First-principles data

Compound; Space group; Functional; Result; observed
monoclinic Al4 Na1 O27 Re4 W3; No. 7; r²SCAN; cell volume per atom 13.0 A^3/atom; -
rhombohedral Mg2 O6 Sb1 Tl1; No. 148; r2SCAN+rVV10; bulk modulus B 149 GPa; -
KNaMgGeO4; Pca21; r2SCAN+rVV10; "rigidity modulus 35 GPa; tensile modulus 90 GPa"; -
rhombohedral Bi1 O3 Tm1; No. 148; r²SCAN; cell volume per atom 14.9 A^3/atom; -
tetragonal Ag2 Cs1 I4 Tl1; No. 124; r2SCAN+rVV10; "density 6.18 g/cm3; energy relative to the most stable decomposition products 8 meV per atom; cohesive energy per atom 2.68 eV per atom"; -
monoclinic B2 Ba2 O6 Sr1; No. 15; r2SCAN0, of the electrons alone, at long wavelengths; "double refraction 0.108; optical refractive index 1.685"; -
fluorite-type CuAl2; Fm-3m; r²SCAN; "rigidity modulus 62 GPa; tensile modulus 156 GPa"; CuAl2 (I4/mcm): shear modulus = 41.4 GPa (4.2 K, ultrasonic pulse-echo), Young's modulus = 110 GPa
BiGeSbO5; Cc; r2SCAN+rVV10; "rigidity modulus 35 GPa; tensile modulus 93 GPa"; -
W3Al; Pm-3n; G₀W₀@r2SCAN; "G0W0 electron lifetime at 2 eV 12.3 fs; inelastic mean free path (IMFP) of 2 eV electrons from G₀W₀ 5.8 nm; inelastic mean free path (IMFP) of 5 eV electrons from G₀W₀ 1.1 nm; G0W0 hole lifetime at 2 eV 13.0 fs; hole λ_inel (2 eV, G₀W₀) 4.0 nm"; -
defect chalcopyrite mercury gallium selenide; -; r2SCAN+rVV10; cell volume per atom 25.5 A^3/atom; -
monoclinic Ga2 Ir1 Nb3 O12; No. 14; HSE; calculated E_gap 1.66 eV; -
(100)-oriented orthorhombic O12 Sn1 Th5 surface; No. 29; r²SCAN; surface energy γ 1.93 J/m2; -